First-principles data

Compound; Space group; Case; Method; Result; lab value
ordered Cs0.5K0.5FeSiO4; P21; -; r²SCAN+U+rVV10, at 0 K, by one route; spontaneous electric polarisation (P_s) 3.6 μC/cm²; -
Cu2AsPS2; P31; -; r2SCAN; "modulus of rigidity 41 GPa; Young's modulus E 106 GPa"; -
IrOs2SbTe5; Pnma; -; r2SCAN; bulk elastic modulus 121 GPa; -
TiCoBe2; I4/mmm; -; r2SCAN; "modulus of rigidity 50 GPa; Young's modulus E 129 GPa"; -
SrGe3Si4; Cm; -; r2SCAN; "modulus of rigidity 44 GPa; Young's modulus E 108 GPa"; -
Cs2Zn3SnTe6; C2/c; -; r²SCAN+rVV10; mean atomic volume 36.4 Å³ per atom; -
LiGa3SnP4; P63mc; -; HSE06; computed electronic band gap 1.77 eV; -
Sc3Hf4Ir4Pt3Sb7; R3m; gap: HSE06; Meep, on r²SCAN with the gap of HSE06; "best focus (BF) difference between two pitches on the photomask 5.8 nm; dense-line contrast of the mask 94.7 %"; -
Pt2TiO6; Pnma; -; r²SCAN+U; "degree of cancellation of the positive thermal expansivity contribution by negative-γ phonon modes at T = 300 K (Hubbard-corrected r2SCAN) 4 %; α_V/3 (r2SCAN+U, full QHA, 300 K) 4.1 ppm/K"; -
La4Ta4W5O27; P-3c1; wavelength: 633, thickness: 10; r2SCAN; "a* 26; color coordinate b* 40; C* value in CIELAB colour space 48; integrated solar absorptance A_sol of an optically flat surface 47 %; daylight transmittance at a film thickness of 10 nm 87 %; bandwidth of hyperbolic dispersion 0.00 eV"; -
NaReN2; P63/mmc; -; r2SCAN; mean atomic volume 10.4 Å³ per atom; -
Bi2O2Te; I4/mmm; -; r²SCAN+rVV10; bulk elastic modulus 84 GPa; -
Pt2SnS6; P-3m1; -; r²SCAN+rVV10; "modulus of rigidity 29 GPa; Young's modulus E 72 GPa"; -
Nb2VO3; P4/mmm; treated as non-magnetic; r²SCAN+U; "ρ_calc 6.73 g/cm³; DOS(E_F) 0.45 per eV per atom"; -
Na4Pd2O(112); I4/mmm; -; r2SCAN; specific surface energy 0.47 J/m²; -
MgMnF4; Cmmm; temperature: 300; Boltzmann equation in PET-OMat, on a structure that the potential relaxed and DFT didn't; "proportion of lattice thermal conductivity due to interband phonon tunnelling at 300 K (Boltzmann transport, machine-learned interatomic potential) 3.79 %; 4-phonon scattering normalised by total scattering for heat-transporting modes at 300 K (phonon Boltzmann equation, MLFF) 10.1 %; mean free path above which phonons carry half of the heat at 300 K (Boltzmann transport, machine-learned potential) 14.4 nm; 300 K lattice thermal conductivity (LTC) along a from the Peierls–Boltzmann equation using a machine-learned potential 7.31 W/m·K; lattice thermal conductivity along the b axis at 300 K from the Boltzmann transport equation with a machine-learning potential 8.66 W/m·K; lattice thermal conductivity along the c axis at 300 K (BTE, MLIP) 12.93 W/m·K"; -
Cs2HgGeSe4; C2/c; -; HSE06; computed electronic band gap 1.80 eV; -
LaTa2O5N; P4/mmm; -; r2SCAN; "ρ_calc 7.87 g/cm³; decomposition energy (negative if stable) 101 meV atom⁻¹"; -
LiRu7N; Imm2; wavelength: 633, thickness: 10; r2SCAN; "minimum plasma frequency over polarization directions 1.87 eV; ω_p,mid/ω_p,max (principal values) 0.91; reflectance R at λ = 633 nm 66 %; −ε_1/ε_2 at 633 nm 0.00; CIELAB L* 85; a* 0.00"; -
Nb5PS4; P-6m2; -; r2SCAN; formation energy -1.10 eV per atom; -
ordered W0.5Mo1.5N3(10-13); P63/mcm; -; r2SCAN; specific surface energy 2.32 J/m²; -
PON; P41; -; r²SCAN, quasi-harmonic to first order; "average linear CTE at 300 K (r2SCAN) 5.8 ppm/K; average linear thermal expansion coefficient from 300 to 1000 K calculated with r2SCAN 7.7 ppm/K; average Grüneisen parameter at 300 K (r2SCAN) 0.40; α_V B_T (300 K, r²SCAN) 0.74 MPa/K"; -
K3BaBi4O12; Im-3m; -; r²SCAN+rVV10; "ρ_calc 7.14 g/cm³; decomposition energy (negative if stable) 0 meV atom⁻¹; E_coh per atom 4.00 eV per atom; DOS(E_F) 0.04 per eV per atom"; -
Pb2Pd3O9; I23; -; r2SCAN; "ρ_calc 7.65 g/cm³; decomposition energy (negative if stable) 65 meV atom⁻¹; E_coh per atom 3.75 eV per atom; DOS(E_F) 0.25 per eV per atom"; -
o-HfO2; Pca21; -; r2SCAN; "lattice thermal conductivity along the a axis at 300 K from the Boltzmann transport equation with r2SCAN 10.26 W/m·K; lattice thermal cond. κ_latt ∥ b (T = 300 K, r2SCAN, Boltzmann eq.) 10.44 W/m·K; κ_L,c(300 K) from DFT (r2SCAN) + phonon BTE 12.35 W/m·K; phonon MFP at 50% of cumulative κ_L at 300 K from the Boltzmann transport equation with r2SCAN 44.6 nm; directionally averaged lattice thermal conductivity κ_l at 300 K for a monoisotopic composition (Peierls–Boltzmann equation, r2SCAN) 11.06 W/m·K; four-phonon scattering rate of heat-carrying phonons normalized to their total rate at 300 K (Boltzmann equation, r2SCAN functional) 2.8 %"; "HfO2 (monoclinic, P21/c): thermal conductivity 1.14 W/(m K); HfO2 (phase not stated): thermal conductivity 1.73 W/(m K) (ceramic)"
Cu3Co2AlO6; C2/m; -; r²SCAN+U; computed electronic band gap 1.73 eV; -
NdB3O6; Pbcn; -; r2SCAN; mean atomic volume 12.2 Å³ per atom; NdB3O6 (C2/c): volume 10.36 Å³/atom (diffraction)
PbW2O6; Fm-3m; -; r2SCAN; "modulus of rigidity 106 GPa; Young's modulus E 278 GPa"; -
Sc3ZnC; Pm-3m; -; r2SCAN; net spin moment 0.18 μ_B/atom; -
ZrWO5; P-1; -; r²SCANh; net spin moment 0.00 μ_B/atom; -
1T-IrTe2; -; -; r²SCAN+D4; "degree of current spin polarization (negative when minority-spin dominated) 0.00 %; Fermi velocity (RMS average) 6.38 10⁵ m/s; plasma frequency along the a axis 5.43 eV; ω_p,b 5.43 eV; Drude plasma frequency for E ∥ c 3.94 eV; minimum plasma energy ħω_p over all directions 3.94 eV"; -
KSbO3; Cmcm; -; r2SCAN; net spin moment 0.00 μ_B/atom; -